First-principles data

Formula, Symmetry, Case, Method, Remark, Result, measured
altaite (PbTe), -, +1.5% biaxial strain in the (001) plane, DFT-PBE, -, volume per atom 36.2 Å³/atom, unstrained PbTe (Fm-3m): volume 33.60 Å³/atom (diffraction)
fluorite CdF2, Fm-3m, on the lattice of CaF2, GW (G₀W₀@PBEsol), -, calculated minimum direct band gap 6.080 eV, unstrained CdF2 (Fm-3m): smallest direct gap 8.4 eV
LiBSnO4, I-4, -, PET-OMat-S (machine-learned potential), -, modulus of rigidity (Hill average) 41.45 GPa; polycrystalline Young's modulus (Hill) 105.4 GPa; second-order elastic constant C11 140.8 GPa; second-order elastic constant C12 44.89 GPa; second-order elastic constant C13 56.57 GPa; second-order elastic constant C33 100.3 GPa, -
TaRe, P4/nmm, -, DFT-PBEsol, -, product of resistivity and electron mean free path in the ab plane 9.217 10⁻¹⁶ Ω m²; ρλ along the c-axis 13.55 10⁻¹⁶ Ω m², -
CsCl-type LaCd, -, -, DFT-PBEsol, -, unit-cell parameter a 3.861 Å; calculated density 7.252 g/cm3; mean nearest-neighbour distance 3.344 Å, a = 3.905 Å (bcc)
InGaPAs, P3m1, -, PW91, -, volume per atom 25.1 Å³/atom, -
LaCo2B2, I4/mmm, +1% uniaxial strain along [001], DFT-PBEsol, without LO-TO splitting, highest Γ-point phonon frequency 613 cm⁻¹, -
antifluorite Na2O, -, "-3% uniaxial strain along [001], other dimensions held", GW (G₀W₀@PBE), -, calculated minimum direct band gap 3.810 eV, -
RuIrAgMo, P3m1, -, DFT-PBEsol, -, average DOS within approximately ±0.2 eV of the Fermi level 0.755 states/eV per atom; mean Fermi speed 4.755 10⁵ m/s; modulus of rigidity (Hill average) 94.35 GPa; polycrystalline Young's modulus (Hill) 251.3 GPa; second-order elastic constant C11 435.9 GPa; second-order elastic constant C12 221.7 GPa, -
rock-salt SrSe, -, -0.8% uniaxial strain along [110], revPBE, doubtful, electron effective mass m* 0.41 m₀, -
zinc-blende BP, F-43m, -, DFT-PBEsol, -, electron effective mass m* 0.31 m₀, "electron mass 0.67 m_e (zincblende, 300 K)"
MgGeN2, I-42d, -, GLLB-SC, -, electron effective mass m* 0.27 m₀, -
ordered CdS0.75Se0.25, P-43m, -, PET-OMat-S (machine-learned potential), -, volume per atom 27.1 Å³/atom, -
LuBi2O4Cl, P4/mmm, -, DFT-PBEsol, -, volume per atom 16.1 Å³/atom, volume 16.18 Å³/atom (diffraction)
LiAg2Al, Fm-3m, -, PET-OMAD-S (machine-learned potential), -, isotropic aggregate V_P 4.250 km/s; aggregate shear-wave velocity V_S 2.195 km/s; Debye temperature derived from elastic moduli 295.6 K, -
AlAs, -, -2.25% biaxial strain in the (001) plane, DFT (r2SCAN), -, ΔE vs. the undeformed cell 9.176 meV/atom; average in-plane stress (tensile positive) -2.912 GPa, -
3R-CaSi2, R-3m, -, WC, doubtful: it includes the strain energy of another functional's geometry, formation enthalpy -0.42 eV/atom, "CaSi2 (6-layer polytype, R-3m): formation enthalpy -113.4 kJ/mol (powder, 298 K, Knudsen effusion mass spectrometry and microbalance)"
TaMo, P4/nmm, -, DFT-PBEsol, -, room-temperature resistivity 5.2 μΩ cm, -
B2 LaMg, Pm-3m, -, DFT-PBEsol, -, "average DOS within approximately ±0.2 eV of the Fermi level 1.006 states/eV per atom; mean Fermi speed 3.628 10⁵ m/s; direction-averaged Drude plasma frequency 3.820 eV; bulk resistivity × MFP, directional mean 14.32 10⁻¹⁶ Ω m²", -
Ga3NP2, Imm2, -, DFT-PBE, doubtful: it includes the strain energy of another functional's geometry, formation enthalpy -0.32 eV/atom, -
TiNbCN, P3m1, -, PET-OMat-S (machine-learned potential), -, formation enthalpy -0.75 eV/atom, -
NaAs3, R-3m, -, DFT (LDA), -, volume per atom 31.5 Å³/atom, -
LaYO3, P3m1, -, DFT-PBEsol, -, formation enthalpy -3.56 eV/atom, -
hcp Re, P63/mmc, -3% biaxial strain in the (10-10) plane, DFT-PBEsol, -, volume per atom 14.1 Å³/atom, unstrained Re (P63/mmc): volume 14.71 Å³/atom (diffraction)
TiTaGe2, R-3m, -, DFT-PBEsol, -, room-temperature resistivity 50.3 μΩ cm, -
SnW3O8, Immm, -, DFT-PBE, -, volume per atom 11.9 Å³/atom, -
ZnSe, -, at 0.5 GPa, GW (G₀W₀@PBEsol), -, calculated VBM–CBM gap 2.37 eV, ZnSe (F-43m) at ambient pressure: band gap 2.8 eV (0 K)
B2 LuAu, Pm-3m, -1.5% biaxial strain in the (001) plane, DFT (r2SCAN), -, product of resistivity and electron mean free path in the ab plane 11.41 10⁻¹⁶ Ω m²; ρλ along the c-axis 10.34 10⁻¹⁶ Ω m²; average in-plane stress (tensile positive) -2.071 GPa, -
TiMo3, Cmmm, -, DFT-PBEsol, -, unit-cell parameter a 3.123 Å; unit cell dimension b 4.478 Å; lattice parameter c 8.785 Å; calculated density 9.075 g/cm3; mean nearest-neighbour distance 2.689 Å, -
α-GeTe, -, +3% biaxial strain in the (11-20) plane, DFT (LDA), -, ΔE vs. the undeformed cell 14.16 meV/atom; average in-plane stress (tensile positive) 2.631 GPa, -
hcp Mg, -, "+1.5% biaxial strain in the (0001) plane, other dimensions held", SevenNet-l3i5 (machine-learned potential), without LO-TO splitting, highest Γ-point phonon frequency 209 cm⁻¹, "unstrained Mg (hcp, P63/mmc): highest zone-centre phonon 7.23 THz (290 K, Γ3+ mode, from force-constant fit to measured phonon data)"
half-Heusler VFeSb, -, -, DFT-PBEsol, -, "lowest zone-centre optic mode frequency (negative when imaginary) 223.1 cm⁻¹; lattice thermal conductivity (κ_xx + κ_yy + κ_zz)/3 at 300 K 23.92 W m-1 K-1; κ_l,avg (300 K, no isotope scattering) 24.15 W m-1 K-1", thermal conductivity 13 W/(m K) (300 K)